Calculated properties

We ran rev-vdW-DF2 on Ti2Pt2GeSn [R3m] and found that its electron effective mass is 0.59 m_0.

When Fe2C [I4/mcm] is calculated with DFT-PBEsol, the formation energy from the elements is 0.2 eV atom⁻¹. Measurements on Fe2C (phase not stated) find a formation enthalpy of 4.93 kcal/mol, or 0.0713 eV/atom (298 K).

When Cu₂LuLaO₂Te₂ [#99] is calculated with MACE-MPA-0 (machine-learned potential), the compression modulus is 70 GPa.

When HfIr [P4/mmm] is calculated with vdW-DF3-opt1 (remark: without LO-TO splitting), the top zone-centre optical mode is 136 1/cm.

We ran WC on SrAg5 [F-43m] (at 1.5 GPa) and found that its density of states N(E) averaged over approximately EF ± 0.2 eV is 0.486 states/eV per atom.

When VNb₂Hf₂N₅ [#156] is calculated with PET-OMAD-S (machine-learned potential), the elastic constant C44 is 144.7 GPa, the VRH Poisson's ratio is 0.246, the polycrystalline longitudinal sound velocity is 6.991 km s⁻¹, the polycrystalline transverse sound velocity is 4.059 km s⁻¹ and the θD from elastic constants is 610.4 K.

We ran DFT-PBEsol on Ge₃As₄ [#215] and found that its mean atomic volume is 23 Å^3/atom.

When Co₂GeS₄ [#121] is calculated with r2SCAN+rVV10, the mean atomic volume is 20 Å^3/atom.

When Tl₃YLa₂Se₆ [#12] is calculated with MS-B86bl, the computed E_gap is 1.7 eV.

We ran MACE-MPA-0+D3(BJ) (machine-learned potential) on columbite-type stannic oxide and found that its mean atomic volume is 12 Å^3/atom. Measurements on SnO2 (P42/mnm) find a volume of 11.92 Å³/atom (diffraction).

We ran PET-OMAD-S (machine-learned potential) on Ga₂BAs₃ [#156] and found that its compression modulus is 80 GPa.

When BaPt [R-3m] is calculated with LAK, the mean atomic volume is 40 Å^3/atom. Measurements on BaPt (P63/mmc) find a volume of 30.01 Å³/atom (293 K, diffraction).

We ran DFT (LDA) on Ga₂NAs [#156] and found that its density of states N(E) averaged over approximately EF ± 0.2 eV is 0.135 states/eV per atom.

We ran DFT-r2SCAN on Al₂Co₃Ge₂ [#71] (remark: without LO-TO splitting) and found that its top zone-centre optical mode is 390 1/cm.

When InGdPtGe2 [I-4m2] is calculated with DFT-HSE06, the density of states N(E) averaged over approximately EF ± 0.2 eV is 0.436 states/eV per atom, the spin polarization around the Fermi energy is -4.82 % and the largest atomic spin magnetic moment is 7.161 Bohr magnetons.

When Fe₂MnSi₃ [#65] (on the lattice of MnFe2Ge3) is calculated with HSE03, the net magnetic moment μ is 1.4 Bohr magnetons per atom.

We ran r2SCAN+rVV10 on YSc3Al4Sn4 [Cm] and found that its density of states N(E) averaged over approximately EF ± 0.4 eV is 0.382 states/eV per atom.

When Mo₃Nb₂Ti [#123] is calculated with HISS, the density of states N(E) averaged over approximately EF ± 0.2 eV is 0.905 states/eV per atom.

When NbB₄ [#194] is calculated with TM, the mean atomic volume is 9 Å^3/atom.

When Al₄Si [#87] is calculated with DFT-HSE06, the mean atomic volume is 16 Å^3/atom.

We ran DFT (LDA) on ZnMgGeSe₄ [#82] and found that its formation energy from the elements is -0.6 eV atom⁻¹.

When TiSiC₂ [#160] is calculated with LAK, the computed Eg^dir is 1.813 eV.

We ran DFT-PBEsol on CaRb₂Cl₂Br₂ [#139] and found that its electron effective mass is 0.38 m_0.

When B₃PAsSb [#8] (+0.8% uniaxial strain along [100]) is calculated with DFT-PBEsol, the lowest optical-branch frequency at the BZ center (negative for an imaginary mode) is 146.3 1/cm, the lattice thermal conductivity at 300 K, averaged over x, y and z is 147.6 W/(m·K) and the average κL at 300 K (isotopically pure) is 168.9 W/(m·K).

We ran SevenNet-l3i5 (machine-learned potential) on GaInW₂O₈ [#44] and found that its compression modulus is 185 GPa.

We ran PET-OMAD-S (machine-learned potential) on Al₃AsSb₂ [#156] (at 1 GPa) and found that its lattice thermal conductivity at 300 K, averaged over x, y and z is 26.90 W/(m·K), its κ_lat ⊥ c at 300 K is 28.64 W/(m·K), its κph ∥ c at 300 K is 23.42 W/(m·K) and its average κL at 300 K (isotopically pure) is 27.27 W/(m·K).

When GaRu₂W [#123] is calculated with DFT-HSE06, the lowest optical-branch frequency at the BZ center (negative for an imaginary mode) is 159.9 1/cm.

When Ga₂InN₃ [#156] (+1.2% biaxial strain in the (0001) plane) is calculated with MN15-L, the computed E_gap is 0.7 eV.

When InNaFr₂F₆ [#225] is calculated with DFT-r2SCAN (remark: without LO-TO splitting), the top zone-centre optical mode is 464 1/cm.

When NaLiTeO4 [I-4] is calculated with DFT-HSE06, the lowest optical-branch frequency at the BZ center (negative for an imaginary mode) is 142.5 1/cm.

We ran DFT-HSE06 on moncheite (platinum ditelluride) and found that its density of states N(E) averaged over approximately EF ± 0.2 eV is 0.312 states/eV per atom and its mean Fermi velocity ⟨vF⟩ is 5.389 10⁵ m/s.

We ran DFT-HSE06 on AlIn₃As₂P₂ [#156] and found that its computed E_gap is 1.3 eV.